With RPBE, we obtain for Al2Nb [P6/mmm] (on the lattice of Al2Mo) a mean density of states in a window of roughly ±0.2 eV centred on E_F of 0.548 states/eV per atom and a mean Fermi speed of 4.644 10⁵ m/s.
Calculations on BiCrO3 [R32] (-3% uniaxial strain along [0001], other dimensions held) with DFT (PBEsol) yield a largest single-site spin moment (m_max) of 2.348 μ_B, a strain energy per atom of 5.151 meV per atom and a uniaxial stress (tension positive) of -4.290 GPa. Measurements on unstrained BiCrO3 (monoclinic distorted perovskite, C2/c) find an ordered moment of 2.55 μB (powder, for Cr, neutron diffraction).
With DFT (PBEsol), we obtain for PbZnTe2 [P-4m2] (with the lattice vectors of CdZnTe2) (remark: without LO-TO splitting) a highest phonon wavenumber at q = 0 (without LO–TO splitting) of 225 cm⁻¹.
Calculations on PtAg2H2 [Immm] with LDA (VWN) yield a mean density of states in a window of roughly ±0.2 eV centred on E_F of 0.167 states/eV per atom.
With DFT (PBE), we obtain for HfTiGeSi3 [C2] (under biaxial strain of -2.4% in the (010) plane) a mean density of states in a window of roughly ±0.2 eV centred on E_F of 0.334 states/eV per atom, a strain energy per atom of 23.86 meV per atom and an avg. in-plane stress (+ = tension) of -10.51 GPa.
With r2SCAN+rVV10, we obtain for NbOCl3 [P42/mnm] (at 1.5 GPa) an electron effective mass of 1.05 m₀.
Calculations on AlPS4 [I222] (under biaxial strain of +2.4% in the (001) plane) with r2SCAN+D3(BJ) yield a d_max from S to its first coordination shell of 2.266 Å and a (001) out-of-plane strain of -2.938 %.
With PBE+D3(BJ), we obtain for Sn4Se3S5 [Cm] a shortest Sn–neighbor distance in the first coordination shell of 2.594 Å and a d_max from Sn to its first coordination shell of 2.707 Å.